Simulation summary

Q: What does DFT-PBEsol give for AlGaNAs(11-20) surface [#156] (t_film = 3.5 Å)?
A: The mean distance to the nearest neighbour is 1.956 Å, the distance between the film's outermost nuclei is 2.941 Å and the shortest distance between two atoms is 1.787 Å.

Task: estimate the r²SCAN+D3(BJ) result for ordered LiAl0.75Ga0.25C [#215].
Answer: hole mass (harmonic mean over directions) 0.493 m_e and energy of mixing from LiGaC and LiAlC in the F-43m structure -0.511 meV/atom

Q: What does DFT-PBEsol give for a neutral Vac_Si center (site 1 of 9) in ordered Ge0.1Si0.9 [#160] (30-atom supercell)?
A: The mean outward shift of the defect site's first shell of neighbours is -0.372 Å and the largest shift of a host atom is 0.697 Å.

Q: What does DFT-PBE give for Ga4YInAl4N10 [Pm] (remark: doubtful: it includes the strain energy of another functional's geometry)?
A: The energy of mixing from Ga2InAl2N5 and Ga2YAl2N5 in the R3m structure is -17.74 meV/atom.

Task: estimate the DFT-PBE result for Ga2InN3(0 1 0) surface [#44] (t_film = 15.0 Å).
Answer: computed band gap 0.76 eV

Q: What does PET-OMAD-S (machine-learned potential) give for bcc Ta?
A: The volume is 17.7 Å³ per atom.
Experimentally, it has a volume of 18.06 Å³/atom (diffraction).

Q: What does DFT (LDA) give for NbTiO4 [#119]?
A: The magnetic moment is 0.07 μB per atom.

Task: estimate the rev-vdW-DF2 result for GeBiSbSe4 [#160].
Answer: lattice constant a 4.061 Å and lattice constant c 39.15 Å

Q: What does DFT-PBEsol give for ordered Mg0.75Zn0.25Se0.5S0.5 [#65]?
A: The density is 4.048 g/cm³, the mean distance to the nearest neighbour is 2.566 Å, the lattice constant a is 7.535 Å, the lattice constant b is 10.43 Å, the lattice constant c is 3.763 Å and the mean distance from S to its 6 nearest neighbours is 2.644 Å.

Q: What does DFT-PBEsol give for Zn2ScTe3H(11-20) surface [#187] (t_film = 5.8 Å)?
A: The ionization energy is 5.16 eV.

Task: estimate the DFT (r2SCAN) result for Al4Ba(1 0 0) surface [#139] (t_film = 13.7 Å) (remark: doubtful).
Answer: density of states within about 0.2 eV of the Fermi level 0.348 states/eV per atom

Q: What does rev-vdW-DF2 give for a (001)-oriented slab of Al2GaTi3 (thickness ≈ 14 Å, indexed as {101} in the underlying tetragonal cell)?
A: The work function is 4.57 eV.

Q: What does DFT (LDA) give for an As_Se center (site 1 of 3) in ordered In0.25Ga0.75Se0.75S0.25 [#156] (1-in-12 replacement) (remark: doubtful: it includes the strain energy of another functional's geometry)?
A: The substitution energy is 1.30 eV.

Q: What does HSEsol give for a neutral In_La center in In2LaN3 [#164] (24-atom supercell) (remark: doubtful: the step to a band edge, which was taken from another method's bands, may not hold here)?
A: The computed gap between filled and empty levels is 0.057 eV.

Task: estimate the BLYP result for a neutral Ti_Ta center in TiTa3C4 [#221] (32-atom supercell) (remark: doubtful).
Answer: density of states within about 0.4 eV of the Fermi level 0.324 states/eV per atom

Task: estimate the DFT-PBE result for a neutral Nb_Si center (site 1 of 2) in LaSi2NbO8 [#119] (36-atom supercell).
Answer: mean outward shift of the defect site's first shell of neighbours 0.168 Å and largest shift of a host atom 0.170 Å